First-principles data

- trigonal InGa3Al2As6 [P3m1, no. 156]: BLYP volume per atom 26.0 Å3/atom
- NOClF4 [I4cm], at 3 GPa: r²SCAN+D3(BJ) volume per atom 12.6 Å3/atom
- La6Cu2SiGeSe14 [P3]: r2SCAN volume per atom 25.8 Å3/atom
- L1₂-ordered Pt3Ag, ε_[001] = +1.6%, uniaxial: r2SCAN volume per atom 15.7 Å3/atom [experiment: unstrained Pt3Ag (Pm-3m): volume = 14.83 Å³/atom (diffraction)]
- trigonal Zr3SSe5 [P3m1, no. 156], -1% (0001) biaxial strain: LDA volume per atom 22.8 Å3/atom
- hexagonal Hf2InN [P63/mmc, no. 194], +2% (11-20) biaxial strain: HSE06 volume per atom 17.3 Å3/atom
- Ba2Ga3Si [P-6m2]: HISS+SOC volume per atom 27.7 Å3/atom
- tetragonal Rb2KTeH [P4/mmm, no. 123]: r2SCAN volume per atom 33.8 Å3/atom
- monoclinic Ta2Nb2Pt [Cm, no. 8], ε_[010] = +3.6%, uniaxial: r2SCAN volume per atom 17.6 Å3/atom
- NbIrSn [F-43m]: MACE-MPA-0 (machine-learned potential) volume per atom 20.5 Å3/atom
- tetragonal CsMg4PAs2 [P4/mmm, no. 123]: r2SCAN volume per atom 26.4 Å3/atom
- orthorhombic Sr2CuO3 [Immm, no. 71]: MS1 volume per atom 14.8 Å3/atom [experiment: volume = 14.54 Å³/atom (diffraction)]
- HfAu4Zn [Cmmm]: rMS-RPBEl volume per atom 17.2 Å3/atom
- SrMgCdH6 [P312]: PBEsol volume per atom 13.2 Å3/atom
- trigonal HgO [P3221, no. 154], +4.5% (11-20) biaxial strain: HSE06+D3(BJ) volume per atom 17.3 Å3/atom [experiment: unstrained HgO (Imm2): volume = 16.13 Å³/atom (diffraction)]
- Hf4SiC2As [P-6m2]: HSE06 volume per atom 15.6 Å3/atom
- MgScAu2 [Fm-3m]: HSEsol volume per atom 18.0 Å3/atom
- monoclinic In2SnBi2 [C2/m, no. 12]: r2SCAN volume per atom 29.5 Å3/atom
- 2H-WS2 [P63/mmc], -0.75% biaxial strain in the (0001) plane: MACE-MPA-0+D3(BJ) (machine-learned potential) volume per atom 17.7 Å3/atom [experiment: unstrained WS2 (P63/mmc): volume = 17.68 Å³/atom (diffraction)]
- trigonal NbZr3Ti2N6 [P-3m1, no. 164]: HSE12 volume per atom 10.8 Å3/atom
- trigonal In3NSb2 [P3m1, no. 156]: r2SCAN volume per atom 28.1 Å3/atom
- CaS2 [C2/c]: r²SCAN+D3(BJ)-ATM volume per atom 21.9 Å3/atom
- rhombohedral K3Ag3As2 [R-3m, no. 166]: MACE-MPA-0 (machine-learned potential) volume per atom 28.6 Å3/atom [experiment: volume = 27.64 Å³/atom (diffraction)]
- orthorhombic LaTaO4 [Cmc21, no. 36], +3% (100) biaxial strain: PET-MAD-S 1.6 (machine-learned potential) volume per atom 14.2 Å3/atom [experiment: unstrained LaTaO4 (Cmc21): volume = 13.61 Å³/atom (diffraction)]